With HSE06 hybrid DFT, we obtain for monoclinic ordered Cd₀.₅Zn₀.₅Sb (#14) a calculated VBM–CBM gap of 0.50 eV.
Calculations on ZnIn2SnO6 (R3) with HSE06 hybrid DFT yield an average volume per atom of 12.0 Å3/atom.
Calculations on tetragonal Hg₂Ag₃AsI₄ (#119) with HSE06 hybrid DFT yield a calculated direct gap E_g^dir of 1.18 eV and a calculated energy gap including spin-orbit interaction of 0.96 eV.
In experiments on Bi2O3 (P-421c), the volume is 16.88 Å³/atom (diffraction). Calculations on tetragonal beta-Bi₂O₃ with r2SCANh yield an average volume per atom of 17.3 Å3/atom.
Calculations on hexagonal PbMg₂As₂ (#194) with r2SCAN+rVV10 yield a magnetic moment per atom of 0.00 μB per atom.
Calculations on orthorhombic TaTiO₄ (#35) with DFT (PBEsol) yield a maximum local moment m_max of 0.31 μ_B, a volume magnetization μ_0M of 0.03 T and an abs(P(E_F)) of 50 %.
Calculations on orthorhombic Al₃AuPt₂Ti₃Li₂ (#44) with B3LYP yield a static k value of 28.5.
Calculations on cubic Y₈SiP₆ (#225) with a learned potential, Reuss's bound at 300 K, on a structure that the potential relaxed and DFT didn't yield a MLFF Reuss bound on the bulk modulus at T = 300 K of 79.1 GPa.
Calculations on orthorhombic LiSi₃As₃ (#62) with HSE06 hybrid DFT yield a calculated VBM–CBM gap of 2.04 eV.
With r2SCAN meta-GGA, we obtain for trigonal Sn₅Ca (#164) a bulk modulus K of 48 GPa.
Calculations on ZnGaAsS (R3m) with HSE06 with spin-orbit coupling where it matters, over all directions yield an electron effective mass m* of 0.15 m₀.
With HSE06 hybrid DFT, we obtain for tetragonal WO₂ (#87) a magnetic moment per atom of 0.00 μB per atom.
Calculations on tetragonal GaO (#84) (temperature: 300) with Boltzmann equation in r2SCAN yield an orientation-averaged phonon thermal conductivity at 300 K from r²SCAN Boltzmann transport calculations of 26.49 W/m-K, a κ_lat along the lowest-conductivity axis (T = 300 K, r²SCAN) of 17.19 W/m-K, a lattice thermal conductivity anisotropy κ_max/κ_min at 300 K (r2SCAN) of 2.6, a mode-averaged phonon linewidth normalized by frequency at 300 K with the r2SCAN meta-GGA of 0.6 % and a wave-like tunneling fraction of the lattice thermal conductivity at 300 K from the Boltzmann transport equation with r2SCAN of 0.37 %.
Measurements on IrO2 (P42/mnm) find a band gap of 0 eV (rutile, metallic, no gap). Calculations on rutile IrO₂ with r2SCAN meta-GGA yield a calculated VBM–CBM gap of 0.00 eV.
With r2SCAN+rVV10, we obtain for monoclinic Cu₃K₂Se₃ (#12) an average volume per atom of 22.7 Å3/atom.
Calculations on orthorhombic Ti₂MgN₃ (#71) with Meep, on r2SCAN yield a wire-grid polarizer extinction ratio at 248 nm of 39.3 dB and a transmission of the wire grid at 248 nm of 43 %.
Calculations on V2Mo3H (I-4m2) with r2SCAN meta-GGA yield a magnetic moment per atom of 0.00 μB per atom.
With r2SCAN meta-GGA, we obtain for MgCu6Zn5 (P-3m1) a formation enthalpy of -0.10 eV atom⁻¹.
With r2SCAN meta-GGA, we obtain for hexagonal ordered TbNi₃In₀.₅Al₄.₅ (#191) a bulk resistivity at room temperature of 13.9 μΩ·cm.
Calculations on monoclinic In₂CuSe₃Cl (#8) with r2SCAN with independent particles and HSE06's gap, at long wavelengths yield an independent-particle birefringence Δn in the long-wavelength limit of 0.092 and a zero-frequency IPA refractive index n(0) of 2.52.
Calculations on monoclinic BaTh₂GeNb₂O₁₂ (#15) with r2SCAN meta-GGA yield a formation enthalpy of -3.22 eV atom⁻¹.
With r2SCAN meta-GGA, we obtain for orthorhombic RuTcY (121) (#74) a work function φ of 3.54 eV.
Calculations on tetragonal HfMgN₂ (#141) with HSE06 hybrid DFT yield a calculated direct gap E_g^dir of 1.78 eV.
With r2SCAN+rVV10, we obtain for rhombohedral Pd₃Ag₃YO₈ (#166) a bulk modulus K of 136 GPa.